Relaxed structures from a DFT study of Ba on Y's site in YOF (R-3m)

They can include metastable forms and reference structures, such as a clean host or a free molecule. Learned potentials proposed many of the starting structures, and made any amorphous part.

A periodic cell (BaF22O22Y21, charge +2, net moment 1 μB), relaxed in DD-RSH-CAM with forces of up to 0.57 eV/Å left:
66
Lattice="7.5924 -6.5752 0 -7.5924 -2.1917 6.2998 -1.8981 -7.6711 -6.2998" pbc="T T T"
F 0.135 -8.777 -5.722
F 1.852 -12.022 -5.48
Y -1.677 -9.677 -4.947
Y 3.746 -13.138 -4.57
Y 1.93 -9.897 -4.473
O -1.842 -7.597 -4.306
O 3.862 -10.994 -3.986
O 1.925 -7.72 -4.018
O -0.102 -10.807 -3.848
O -2.801 -10.001 -2.99
O -3.993 -6.535 -2.357
O 1.989 -9.9 -2.291
O 5.731 -9.865 -2.279
O 0.191 -6.496 -2.347
O 0.052 -13.152 -2.235
Y 3.863 -10.976 -1.765
Y -5.699 -7.752 -1.766
Ba -1.9 -7.72 -1.684
Y 1.916 -7.685 -1.745
Y 5.668 -7.685 -1.75
Y 0.045 -4.405 -1.749
Y 0.252 -11.067 -1.607
Y -4.053 -11.123 -1.428
F -1.891 -11.48 -1.007
F 0.045 -2.146 -0.807
F 0.094 -8.968 -0.67
F -7.585 -8.814 -0.748
F 3.766 -8.81 -0.665
F -5.752 -12.171 -0.635
F -3.945 -8.976 -0.584
F -1.914 -5.396 -0.592
F 1.92 -5.416 -0.603
F 2.051 -11.942 -0.546
F -1.843 -13.952 0.487
F -0.012 -11.064 0.718
F 5.671 -7.842 0.705
F 1.838 -7.654 0.668
F -5.705 -7.646 0.667
F -0.027 -4.28 0.743
F -3.807 -11.108 0.759
F -1.898 -7.702 0.888
F -3.516 -4.235 1.054
Y 3.601 -8.671 1.642
Y -0.041 -8.799 1.746
Y -7.507 -8.709 1.716
Y -1.858 -12.062 1.802
Y -3.819 -8.806 1.784
Y -1.899 -5.657 1.756
Y -5.685 -5.504 1.78
Y 1.862 -5.414 1.779
O 1.832 -9.856 2.249
O -1.924 -9.888 2.314
O -7.565 -6.566 2.319
O -3.804 -6.635 2.326
O 0.03 -6.566 2.31
O 3.717 -6.596 2.262
O -1.575 -3.105 2.523
O -3.79 -2.297 3.909
O -3.81 -8.795 4.038
O -0.033 -8.754 3.985
O -5.668 -5.473 4
O -1.921 -5.475 4.011
Y -5.72 -3.28 4.47
Y -3.833 -6.63 4.58
Y 0.016 -6.612 4.551
F -1.922 -7.688 5.656

A periodic cell (BaF22O22Y21, net moment 1 μB), relaxed in DD-RSH-CAM with forces of up to 0.19 eV/Å left:
66
Lattice="7.5924 -6.5752 0 -7.5924 -2.1917 6.2998 -1.8981 -7.6711 -6.2998" pbc="T T T"
F 0.05 -8.801 -5.645
Y 3.814 -13.247 -4.735
Y -1.892 -9.908 -4.575
Y 1.868 -9.869 -4.571
O -1.899 -7.701 -4.206
O 0.048 -10.974 -4.028
O 1.917 -7.691 -4.044
O 3.779 -11.105 -3.929
O 3.652 -12.864 -2.489
O -1.898 -10.084 -2.368
O 0.188 -6.453 -2.366
O 0.009 -13.16 -2.309
O -5.724 -9.855 -2.314
O 1.92 -9.836 -2.328
O 5.669 -9.829 -2.326
Y -3.807 -10.993 -1.764
Y 0.013 -10.978 -1.761
Y -5.774 -7.676 -1.774
Y 5.709 -7.659 -1.777
Y 1.914 -7.64 -1.764
Y 0.014 -4.352 -1.757
Y 3.788 -10.809 -1.631
Ba -1.88 -7.661 -1.642
F -5.69 -12.061 -0.725
F -1.886 -12.092 -0.68
F 1.899 -12.052 -0.683
F -7.598 -8.752 -0.707
F 3.778 -8.721 -0.693
F 1.945 -5.444 -0.66
F -0.007 -2.181 -0.712
F -3.965 -8.844 -0.626
F 0.155 -8.846 -0.624
F -1.921 -5.275 -0.598
F 5.65 -7.717 0.632
F -1.925 -14.215 0.665
F -3.782 -11.106 0.749
F -0.019 -10.983 0.695
F -5.734 -7.637 0.694
F 1.916 -7.639 0.708
F 0.039 -4.373 0.7
F 3.85 -4.379 0.654
F -3.865 -4.349 0.701
F -1.902 -7.656 0.916
Y -1.854 -12.051 1.727
Y -7.575 -8.756 1.725
Y 3.771 -8.773 1.749
Y -5.714 -5.47 1.739
Y 1.915 -5.479 1.72
Y -3.807 -8.762 1.756
Y 0.01 -8.756 1.753
Y -1.897 -5.47 1.766
O -1.896 -9.877 2.282
O 1.875 -9.859 2.301
O -3.829 -6.553 2.295
O 3.817 -6.596 2.284
O -7.612 -6.54 2.282
O 0.027 -6.548 2.303
O -1.944 -3.295 2.277
O -3.788 -8.756 3.987
O 0.002 -8.754 3.998
O -5.706 -5.465 3.999
O -1.904 -5.494 4
Y -3.819 -6.56 4.537
Y 0.001 -6.559 4.54
Y -5.699 -3.285 4.555
F -1.89 -7.686 5.562
